DFT results

compound  space group  system  experiment  method  remark  result
hcp Ag  P6₃/mmc  -  -  PET-OMat-S (machine-learned potential)  without LO-TO splitting  highest phonon wavenumber at q = 0 (without LO–TO splitting) 158 cm⁻¹
fcc Al  -  relaxed from fcc  bulk modulus = 70 GPa (typical value)  r²SCAN+rVV10  -  bulk modulus 94 GPa
Sc₂GaAl₃N₆  Cm  [001] axis strained uniaxially by -1%  -  DFT (PBEsol)  -  volume per atom 11.7 Å3/atom
cubic antiperovskite Ca₃SbN  -  -  volume = 22.87 Å³/atom (diffraction)  PW91  -  volume per atom 22.9 Å3/atom
MgCd₂SnO₄  Amm2  [010] axis strained uniaxially by +2%  -  r²SCAN+D3(BJ)  -  unit-cell parameter a 3.698 angstrom; cell length b 7.031 angstrom; unit-cell edge length c 9.203 angstrom; density ρ 5.994 g/cm3; ⟨d_NN⟩ 2.049 angstrom; shortest Mg–X distance (X in the first shell) 1.950 angstrom
HfSSe  P3m1  -  -  DFT (LDA)  -  lowest zone-center optical phonon frequency (negative if imaginary) 110.0 cm⁻¹
In₂Ga₃AlN₆  P3m1  -  -  r²SCAN+rVV10  -  hole effective mass (harmonic mean over directions) 0.547 mₑ
W₂CuNiAl₈  P4/mmm  -  -  SevenNet-l3i5 (machine-learned potential)  -  lowest zone-center optical phonon frequency (negative if imaginary) 64.94 cm⁻¹
YScSb₄  Amm2  biaxially strained by -2.4% in the (100) plane  -  DFT (PBE)  -  unit-cell parameter a 4.612 angstrom; cell length b 4.210 angstrom; unit-cell edge length c 16.11 angstrom; density ρ 6.591 g/cm3; ⟨d_NN⟩ 3.106 angstrom; shortest Sc–X distance (X in the first shell) 3.107 angstrom
Fe₃CoMn₂  P3m1  -  -  PET-OMat-S (machine-learned potential)  -  G_H 116.4 GPa; VRH-averaged elastic modulus E 283.3 GPa; elastic tensor component C11 336.1 GPa; elastic tensor component C12 93.80 GPa; elastic tensor component C13 69.63 GPa; elastic tensor component C33 363.0 GPa
zinc-blende AlAs  F-43m  biaxially strained by -4.5% in the (001) plane  unstrained AlAs (F-43m): electronic permittivity = 8.16; unstrained AlAs (zincblende, F-43m): refractive index = 3.178 (298 K, at band-gap photon energy)  DFT (PBE)  -  lowest zone-center optical phonon frequency (negative if imaginary) 359.7 cm⁻¹; average high-frequency dielectric constant 9.437; orientationally averaged refractive index in the long-wavelength limit 3.072
AlAg  R-3m  -  -  PET-OMAD-S (machine-learned potential)  -  formation energy per atom -0.10 eV/atom
MoOs₂Al  Fm-3m  -  -  r²SCAN+rVV10  -  bulk modulus 303 GPa
InGaTe₂  P-3m1  -  -  DFT (LDA)  -  formation energy per atom -0.30 eV/atom
HfTa₅C₆  P-3m1  -  -  DFT (PBEsol)  -  DOS near E_F (about ±0.4 eV) 0.292 states/eV per atom
CdSn₂ZnO₄  P4mm  at p = 6 GPa  -  DFT (LDA)  -  hole effective mass (harmonic mean over directions) 0.976 mₑ
ThPdSn  F-43m  constrained to the ThNiSn lattice  -  DFT (r2SCAN)  without LO-TO splitting  highest phonon wavenumber at q = 0 (without LO–TO splitting) 163 cm⁻¹
Zn₂NCl  P3m1  biaxially strained by +2% in the (0001) plane  -  PBE+D3(BJ)  -  perpendicular strain ε_⊥ along the (0001) normal -1.009 %
Sr₂MnBiO₆  Fm-3m  -  -  PET-OMat-S (machine-learned potential)  -  volume per atom 13.8 Å3/atom
InGa₅P₆  P3m1  +1.8% shear deformation between [1-100] and [11-20]  -  PBE0@PBE  -  calculated band-gap energy 2.31 eV
TiPtSe₄  P2/m  -  -  PBE+D3(BJ)  -  formation energy per atom -0.66 eV/atom
WAs₂  I4/mmm  -  -  DFT (PBE)  without LO-TO splitting  highest phonon wavenumber at q = 0 (without LO–TO splitting) 182 cm⁻¹
VMoCl6  P-31m  +2% biaxial strain in the (10-10) plane  -  optB88-vdW  -  total magnetic moment per atom 0.48 Bohr magnetons per atom
alpha-MgCl₂  -  -  band gap = 9.2 eV  r²SCAN+D3(BJ)-ATM  -  calculated band-gap energy 6.45 eV
TaAl  P4/mmm  uniaxial strain ∥ [001]: +2%, transverse dimensions constant  -  DFT (PBEsol)  -  E_strained − E_unstrained 4.746 meV per atom; uniaxial stress σ (positive in tension) 4.839 GPa
MoAg  Cmmm  +2% (100) biaxial strain, out-of-plane dimension fixed  -  RPBE  -  DOS near E_F (about ±0.2 eV) 0.760 states/eV per atom; mean carrier speed at the Fermi energy 5.237 10⁵ m/s
Tl3Cu5O4  Cm  -  -  MACE-MPA-0 (machine-learned potential)  without LO-TO splitting  highest phonon wavenumber at q = 0 (without LO–TO splitting) 595 cm⁻¹
YGa4N5  Immm  -  -  MACE-MPA-0+D3(BJ) (machine-learned potential)  -  formation energy per atom -0.44 eV/atom
Pb₄Sb₂S₅Te₂  R-3m  [1-100] axis strained uniaxially by -1.6%  -  vdW-DF-cx  doubtful: the gap is so narrow that the bands may be inverted  hole effective mass (harmonic mean over directions) 0.100 mₑ
NiCu  P-6m2  -  -  DFT (r2SCAN)  -  mean carrier speed at the Fermi energy 3.676 10⁵ m/s
SnSi₃O₈  Pmmm  biaxially strained by -2% in the (001) plane  -  CHGNet 0.3.0 (machine-learned potential)  -  volume per atom 8.8 Å3/atom
Ba10As5ClBr4  R-3m  -  -  DFT (PBEsol)  -  formation energy per atom -1.65 eV/atom